* CsTlAg2Br3Cl (P1): PET-MAD-S 1.6 (machine-learned potential) E<sub>f</sub> -1.09 eV atom⁻¹
* H<sub>4</sub>Na<sub>4</sub>SSe<sub>2</sub>Te (Cm): r2SCAN E<sub>f</sub> -0.67 eV atom⁻¹
* I<sub>6</sub>Pb<sub>2</sub>Sn (R-3m): vdW-DF3-opt1 E<sub>f</sub> -0.92 eV atom⁻¹
* defect stannite In<sub>2</sub>Se<sub>4</sub>Zn (I-42m): MACE-MPA-0 (machine-learned potential) E<sub>f</sub> -0.61 eV atom⁻¹
* MoSbTi<sub>2</sub> (P4/mmm): MACE-MPA-0 (machine-learned potential) E<sub>f</sub> -0.30 eV atom⁻¹
* AlCaInS<sub>4</sub> (Cmcm): PBEsol E<sub>f</sub> -1.20 eV atom⁻¹
* Ba<sub>2</sub>Pd<sub>3</sub> (Immm): PBEsol E<sub>f</sub> -0.54 eV atom⁻¹
* NaCl-type GaN: PBEsol E<sub>f</sub> -0.16 eV atom⁻¹ [expt.: GaN (P63mc): formation enthalpy -160 kJ/mol, or -0.81 eV/atom (298 K, thermochemical tables)]